{"compound": "monoclinic W2HfN3", "space_group": "P2/m, #10", "system": "under 2.5 GPa", "method": "r2SCAN meta-GGA", "calculated band gap [eV]": 0.0}
{"compound": "cubic lanthanum dialuminide", "space_group": "Fd-3m, #227", "system": "keeping the CaAl2 lattice", "method": "DFT (PBE)", "density of states within about 0.2 eV of the Fermi level [states/eV per atom]": 0.626}
{"compound": "elpasolite caesium lithium yttrium chloride", "space_group": "Fm-3m, #225", "experiment": "band gap 7.5 eV (estimate from optical spectroscopy)", "method": "GLLB-SC", "calculated smallest direct gap [eV]": 8.459}
{"compound": "monoclinic Ge2SiN4", "space_group": "Cc, #9", "system": "applied [100]–[010] shear of +3.6%", "method": "PET-OMAD-S (machine-learned potential)", "energy relative to the unstrained cell [meV/atom]": 7.064, "shear stress [GPa]": 5.750}
{"compound": "ordered AlTe0.25Se0.5S0.25", "system": "two-dimensional structure, isotropic in-plane strain of +3%", "method": "DFT-LDA", "remark": "doubtful", "electron affinity [eV]": 4.3}
{"compound": "cuprite-type Ag2O", "space_group": "Pn-3m", "method": "PET-OMAD-S (machine-learned potential)", "elastic constant C11 [GPa]": 79.58, "elastic constant C12 [GPa]": 86.68, "elastic constant C44 [GPa]": -2.71}
{"compound": "monoclinic In5BP6", "space_group": "Cm, #8", "method": "DFT (PBEsol)", "mean electron effective mass [m_e]": 0.08}
{"compound": "rhombohedral ordered YSc0.5In0.5N2", "space_group": "R3m, #160", "method": "LAK", "remark": "doubtful: it includes the strain energy of another functional's geometry", "formation energy [eV/atom]": -1.4}
{"compound": "wurtzite Si0.5Ge0.5", "method": "DFT (PBEsol)", "elastic constant C33 [GPa]": 189.9, "elastic constant C44 [GPa]": 44.05, "Poisson's ratio (Hill average)": 0.222, "Vickers hardness (empirical estimate) [GPa]": 8.446, "longitudinal speed of sound in a polycrystal [km/s]": 6.332, "transverse speed of sound in a polycrystal [km/s]": 3.785}
{"compound": "rhombohedral cesium trichlorogermanate", "system": "+0.75% strain applied along the [1-100] axis", "method": "DFT (PBE)", "remark": "doubtful", "mean electronic relative permittivity": 3.675, "long-wavelength refractive index (mean over directions)": 1.917}
{"compound": "Ba4BiSb", "space_group": "I4mm", "method": "TPSS", "density of states within about 0.2 eV of the Fermi level [states/eV per atom]": 0.624}
{"compound": "cubic antiperovskite Na3OCl", "system": "-1% (111) biaxial strain", "method": "DFT (PBEsol)", "remark": "without LO-TO splitting", "highest zone-center phonon frequency [cm-1]": 421}
{"compound": "Ga2AlN2Sb", "space_group": "P3m1", "method": "TPSS", "volume [Å³/atom]": 16}
{"compound": "pyrargyrite silver orthothioantimonite", "system": "-1.6% (0001) biaxial strain", "experiment": "unstrained Ag3SbS3 (R3c): volume 21.94 Å³/atom (diffraction)", "method": "DFT (PBEsol)", "volume [Å³/atom]": 21}
{"compound": "BSb", "system": "sheet, +2.4% biaxial strain in its plane", "method": "PBE+D3(BJ)", "electron affinity [eV]": 4.2}
{"compound": "h-BN", "space_group": "P63/mmc", "experiment": "band gap 5.9 eV (hexagonal)", "method": "HSE06 hybrid DFT", "calculated band gap [eV]": 4.8}
{"compound": "SnSi3C2Ge2", "space_group": "Cm", "system": "+0.5% biaxial strain in the (010) plane", "method": "PET-OMAD-S (machine-learned potential)", "energy relative to the unstrained cell [meV/atom]": 0.503, "mean in-plane stress, positive in tension [GPa]": 0.972}
{"compound": "tetragonal NiTiSi2", "space_group": "P4/mmm, #123", "system": "+3% strain applied along the [001] axis", "method": "TPSS", "density of states within about 0.2 eV of the Fermi level [states/eV per atom]": 0.496}
{"compound": "Zn3SnS2Se2", "system": "two-dimensional structure", "method": "DFT (PBEsol)", "remark": "doubtful", "electron affinity [eV]": 4.3}
{"compound": "monoclinic ordered Ge0.25Si0.75O2", "space_group": "C2, #5", "system": "under uniaxial strain of +2.4% in the [010] direction, other dimensions fixed", "method": "HSE06@PBE", "calculated band gap [eV]": 6.7}
{"compound": "layered perovskite Sr2MoO4", "space_group": "I4/mmm", "method": "r2SCAN meta-GGA", "volume [Å³/atom]": 14}
{"compound": "rhombohedral ordered GaP0.5As0.5", "space_group": "R3m, #160", "system": "keeping the In2PAs lattice", "method": "DFT (PBEsol)", "remark": "without LO-TO splitting", "highest zone-center phonon frequency [cm-1]": 264}
{"compound": "SC16 gallium monoarsenide", "experiment": "GaAs (F-43m): shear modulus 48.7 GPa, Young's modulus 118 GPa, Poisson's ratio 0.244 (isotropic average of measured elastic constants)", "method": "PET-OMat-S (machine-learned potential)", "shear modulus (Hill average) [GPa]": 36.16, "Young's modulus (Hill average) [GPa]": 89.30, "elastic constant C11 [GPa]": 105.5, "elastic constant C12 [GPa]": 31.46, "elastic constant C44 [GPa]": 35.58, "Poisson's ratio (Hill average)": 0.235}
{"compound": "trigonal TaHf2", "space_group": "P-3m1, #164", "method": "DFT (PBEsol)", "formation energy [eV/atom]": 0.2}